First-principles data

NiAg8In5 (space group Amm2) by MACE-MPA-0 (machine-learned potential) → Hill-averaged shear modulus GH 17.96 GPa, E_Hill 49.76 GPa, VRH Poisson's ratio 0.385, speed of sound (longitudinal, polycrystalline) 3.228 km s⁻¹, vt (polycrystal) 1.393 km s⁻¹, Debye temperature (elastic) 175.1 K
ZrTiCu (space group Cmmm) by PET-OMat-S (machine-learned potential) → Hill-averaged shear modulus GH 44.81 GPa, E_Hill 117.9 GPa, VRH Poisson's ratio 0.316, speed of sound (longitudinal, polycrystalline) 5.090 km s⁻¹, vt (polycrystal) 2.642 km s⁻¹, Debye temperature (elastic) 339.3 K
ordered Mg0.4Zn0.6S0.8Se0.2 (space group I-4m2) by DFT (PBEsol) → Hill-averaged shear modulus GH 22.88 GPa, E_Hill 61.63 GPa, elastic stiffness constant C11 110.7 GPa, elastic stiffness constant C12 32.59 GPa, elastic stiffness constant C13 56.40 GPa
TiNiAl6 (space group C2/m), C2/m configuration, 83% heteroatomic pairs by MEAM (force field) (remark: doubtful: it relaxed to a cell whose proportions differ from the given one's by over 8%) → Hill-averaged shear modulus GH 40.68 GPa, E_Hill 109.5 GPa, Γ-point frequency of the computational cell's topmost phonon branch 399.2 1/cm, VRH Poisson's ratio 0.346, speed of sound (longitudinal, polycrystalline) 6.887 km s⁻¹, vt (polycrystal) 3.339 km s⁻¹
PbMn2Cl6 (space group P-31m) by DFT (PBEsol) → Hill-averaged shear modulus GH 13.86 GPa, E_Hill 37.22 GPa, elastic stiffness constant C11 63.52 GPa, elastic stiffness constant C12 34.37 GPa, elastic stiffness constant C13 30.36 GPa, elastic stiffness constant C33 45.40 GPa
Co4PtCu (space group P-6) by PET-OMat-S (machine-learned potential) → Hill-averaged shear modulus GH 78.63 GPa, E_Hill 207.1 GPa, elastic stiffness constant C11 308.0 GPa, elastic stiffness constant C12 154.8 GPa, elastic stiffness constant C13 111.6 GPa, elastic stiffness constant C33 324.1 GPa
Na2LaInSe4 (space group P2/m) by PET-MAD-S 1.6 (machine-learned potential) → Hill-averaged shear modulus GH 23.80 GPa, E_Hill 59.27 GPa, VRH Poisson's ratio 0.245, speed of sound (longitudinal, polycrystalline) 3.809 km s⁻¹, vt (polycrystal) 2.214 km s⁻¹, Debye temperature (elastic) 245.9 K
InGa3BBi5 (space group R3m) by PET-MAD-S 1.6 (machine-learned potential) → Hill-averaged shear modulus GH 24.65 GPa, E_Hill 62.19 GPa, elastic stiffness constant C11 76.57 GPa, elastic stiffness constant C12 25.49 GPa, elastic stiffness constant C13 24.68 GPa, elastic stiffness constant C33 89.33 GPa
CrMn2Fe (space group Fm-3m) by PET-OMat-S (machine-learned potential) (remark: doubtful: the cell is unstable against strain in DFT) → Hill-averaged shear modulus GH 75.31 GPa, E_Hill 189.9 GPa, elastic stiffness constant C11 183.7 GPa, elastic stiffness constant C12 106.4 GPa, elastic stiffness constant C44 117.5 GPa, VRH Poisson's ratio 0.261
LuBiO3 (space group R3c) by MACE-MPA-0 (machine-learned potential) → Hill-averaged shear modulus GH 35.56 GPa, E_Hill 93.37 GPa, elastic stiffness constant C11 144.4 GPa, elastic stiffness constant C12 74.61 GPa, elastic stiffness constant C13 45.64 GPa, elastic stiffness constant C33 132.6 GPa
HfIr5Cd4 (space group P4/mmm) by PET-OMat-S (machine-learned potential) → Hill-averaged shear modulus GH 44.94 GPa, E_Hill 123.7 GPa, elastic stiffness constant C11 190.8 GPa, elastic stiffness constant C12 175.3 GPa, elastic stiffness constant C13 145.7 GPa, elastic stiffness constant C33 188.1 GPa
LiIrNiGa (space group F-43m), on the lattice of MgIrNiGa by PET-OMat-S (machine-learned potential) → Hill-averaged shear modulus GH 48.48 GPa, E_Hill 123.8 GPa, elastic stiffness constant C11 130.3 GPa, elastic stiffness constant C12 73.59 GPa, elastic stiffness constant C44 69.41 GPa, VRH Poisson's ratio 0.277
InGaPSb (space group P3m1) by BEEF-vdW → Hill-averaged shear modulus GH 27.70 GPa, E_Hill 69.70 GPa, elastic stiffness constant C11 89.17 GPa, elastic stiffness constant C12 32.24 GPa, elastic stiffness constant C13 20.45 GPa, elastic stiffness constant C33 107.7 GPa
Fe3Ag5CoNi (space group Pm) by PET-OMat-S (machine-learned potential) → Hill-averaged shear modulus GH 40.11 GPa, E_Hill 108.1 GPa, VRH Poisson's ratio 0.348, speed of sound (longitudinal, polycrystalline) 4.310 km s⁻¹, vt (polycrystal) 2.081 km s⁻¹, Debye temperature (elastic) 283.8 K
Na5AuCl4 (space group C2/m) by PET-OMAD-S+D3(BJ) (machine-learned potential) → Hill-averaged shear modulus GH 14.67 GPa, E_Hill 37.23 GPa, VRH Poisson's ratio 0.269, speed of sound (longitudinal, polycrystalline) 3.646 km s⁻¹, vt (polycrystal) 2.050 km s⁻¹, Debye temperature (elastic) 243.9 K
NiAuPd3Ag (space group P-6m2) by PET-OMat-S (machine-learned potential) → Hill-averaged shear modulus GH 22.92 GPa, E_Hill 65.23 GPa, elastic stiffness constant C11 195.3 GPa, elastic stiffness constant C12 161.0 GPa, elastic stiffness constant C13 68.11 GPa, elastic stiffness constant C33 280.5 GPa
NiPbBr6 (space group R-3) by DFT (PBEsol) → Hill-averaged shear modulus GH 10.53 GPa, E_Hill 28.27 GPa, elastic stiffness constant C11 42.79 GPa, elastic stiffness constant C12 21.06 GPa, elastic stiffness constant C13 23.71 GPa, elastic stiffness constant C33 48.05 GPa
La6PAs5 (space group C2/m) by PET-MAD-S 1.6 (machine-learned potential) → Hill-averaged shear modulus GH 45.01 GPa, E_Hill 108.5 GPa, VRH Poisson's ratio 0.205, speed of sound (longitudinal, polycrystalline) 4.511 km s⁻¹, vt (polycrystal) 2.749 km s⁻¹, Debye temperature (elastic) 295.0 K
Rb2MnFeC6N6 (space group Fm-3m) by SevenNet-0 (machine-learned potential) → Hill-averaged shear modulus GH 9.21 GPa, E_Hill 26.57 GPa, elastic stiffness constant C11 111.8 GPa, elastic stiffness constant C12 59.62 GPa, elastic stiffness constant C44 3.76 GPa, VRH Poisson's ratio 0.443
Ag2LiSbS4 (space group I-42m) by WC → Hill-averaged shear modulus GH 9.71 GPa, E_Hill 27.17 GPa, elastic stiffness constant C11 47.49 GPa, elastic stiffness constant C12 39.14 GPa, elastic stiffness constant C13 44.72 GPa
Sc5Co4In (space group P4/mmm) by PET-OMat-S (machine-learned potential) → Hill-averaged shear modulus GH 45.15 GPa, E_Hill 116.4 GPa, elastic stiffness constant C11 163.2 GPa, elastic stiffness constant C12 45.63 GPa, elastic stiffness constant C13 68.47 GPa, elastic stiffness constant C33 135.1 GPa
Mn2Ti2CSi2 (space group I4/mmm), on the lattice of Mn2Zr2CSi2 by PET-OMat-S (machine-learned potential) → Hill-averaged shear modulus GH 60.95 GPa, E_Hill 150.2 GPa, elastic stiffness constant C11 227.4 GPa, elastic stiffness constant C12 79.37 GPa, elastic stiffness constant C13 25.40 GPa, elastic stiffness constant C33 155.5 GPa
BeZn4Se5 (space group I-4) by PET-OMAD-S (machine-learned potential) → Hill-averaged shear modulus GH 31.81 GPa, E_Hill 81.95 GPa, elastic stiffness constant C11 99.35 GPa, elastic stiffness constant C12 42.77 GPa, elastic stiffness constant C13 51.10 GPa, elastic stiffness constant C33 91.93 GPa
Ti2Mo8AlNi (space group P-1) by PET-OMat-S (machine-learned potential) → Hill-averaged shear modulus GH 59.92 GPa, E_Hill 162.9 GPa, VRH Poisson's ratio 0.359, speed of sound (longitudinal, polycrystalline) 5.649 km s⁻¹, vt (polycrystal) 2.650 km s⁻¹, Debye temperature (elastic) 357.1 K
Fe5Co2Ni (space group P42/mmc) by MEAM (force field) → Hill-averaged shear modulus GH 70.63 GPa, E_Hill 189.3 GPa, Γ-point frequency of the computational cell's topmost phonon branch 298.7 1/cm, energy relative to the ordered I4/mmm structure 10.37 meV per atom, VRH Poisson's ratio 0.341, speed of sound (longitudinal, polycrystalline) 5.984 km s⁻¹
Sc2Co3Fe (space group P63/mmc) by r2SCAN meta-GGA (remark: doubtful) → Hill-averaged shear modulus GH 36.30 GPa, E_Hill 100.0 GPa, elastic stiffness constant C11 185.5 GPa, elastic stiffness constant C12 137.4 GPa, elastic stiffness constant C13 84.23 GPa, elastic stiffness constant C33 241.0 GPa
Pb3Cd2Te5 (space group R-3m) by PET-OMat-S (machine-learned potential) → Hill-averaged shear modulus GH 15.39 GPa, E_Hill 40.77 GPa, elastic stiffness constant C11 56.07 GPa, elastic stiffness constant C12 28.25 GPa, elastic stiffness constant C13 30.73 GPa, elastic stiffness constant C33 57.68 GPa
MnAu5 (space group Cmmm) by PET-OMat-S (machine-learned potential) → Hill-averaged shear modulus GH 21.38 GPa, E_Hill 60.77 GPa, VRH Poisson's ratio 0.421, speed of sound (longitudinal, polycrystalline) 3.088 km s⁻¹, vt (polycrystal) 1.140 km s⁻¹, Debye temperature (elastic) 148.4 K
ordered Cd0.6Zn0.4Se0.8Te0.2 (space group R3m) by DFT (PBEsol) → Hill-averaged shear modulus GH 17.62 GPa, E_Hill 47.52 GPa, elastic stiffness constant C11 76.90 GPa, elastic stiffness constant C12 38.32 GPa, elastic stiffness constant C13 36.71 GPa, elastic stiffness constant C33 94.16 GPa
LuNi2 Laves phase by DFT (PBEsol) → Hill-averaged shear modulus GH 62.63 GPa, E_Hill 164.5 GPa, VRH Poisson's ratio 0.313, speed of sound (longitudinal, polycrystalline) 4.476 km s⁻¹, vt (polycrystal) 2.334 km s⁻¹, Debye temperature (elastic) 322.0 K [experiment: LuNi2 (F-43m): Debye temperature = 278 K (polycrystal, calorimetric, Cp/T against T² below 4 K)]
LiSr2AuO4 (space group P4/mmm) by DFT (PBEsol) → Hill-averaged shear modulus GH 50.31 GPa, E_Hill 128.7 GPa, elastic stiffness constant C11 243.1 GPa, elastic stiffness constant C12 56.87 GPa, elastic stiffness constant C13 32.75 GPa
Ba2Ru2O7 (space group Fd-3m) by SevenNet-0 (machine-learned potential) → Hill-averaged shear modulus GH 53.34 GPa, E_Hill 141.7 GPa, elastic stiffness constant C11 194.5 GPa, elastic stiffness constant C12 109.2 GPa, elastic stiffness constant C44 61.94 GPa, VRH Poisson's ratio 0.328